Calculated properties

Compound	Space group	Functional	Result	experiment
RbDyZnTe3	Cmcm	r2SCAN meta-GGA	volume 35 Å³/atom	-
AlV4Te8	C2/m	r2SCAN+rVV10	density 6.31 g/cm³; energy above competing phases 48 meV/atom; cohesive energy 3.86 eV/atom; states at Fermi level 0.34 per eV per atom	-
reidite (zirconium silicate)	I4_1/a, tetragonal	PBE0	calculated band gap 6.8 eV	ZrSiO4 (I41/amd): band gap 7.1 eV (estimate from synchrotron-excited luminescence spectra)
Bi2Sr2Te5	P-3m1, trigonal	HSE06 hybrid DFT	calculated least direct gap 1.09 eV; calculated band gap with spin-orbit coupling 0.11 eV	-
Zr4GaC2	Cmcm	DFT (PBEsol)	bulk modulus 162 GPa	-
(10-10) Cr7Mo surface	R-3m, rhombohedral	r2SCAN meta-GGA	surface energy 2.9 J/m2	-
AgAsGeSe	R3m, rhombohedral	r2SCAN meta-GGA	density 5.61 g/cm³; energy above competing phases 78 meV/atom; cohesive energy 3.12 eV/atom; states at Fermi level 0.11 per eV per atom	-
Ti4CuGa5	P4/mmm	r2SCAN meta-GGA	shear modulus 71 GPa; Young's modulus 180 GPa	-
Cl6Na2Th	P4_2/mnm, tetragonal	r2SCAN meta-GGA	electronic permittivity by r2SCAN 2.57	-
Sc5Se7	C2/m, monoclinic	r2SCAN+rVV10	elongation of the equilibrium shape 1.02; flatness of the equilibrium shape 1.211; share of the equilibrium shape on its main form of face 38 %; mean surface energy of the equilibrium shape 0.67 J/m²; formation energy of a 5 nm particle -1.796 eV per atom; sphericity of the equilibrium shape 0.89	-
Ag2GaAlSe4	I-4	r2SCAN+rVV10	calculated band gap 1.3 eV	-
(112) CFe2SiY surface	Cmcm, orthorhombic	r2SCAN+rVV10	work function 4.0 eV	-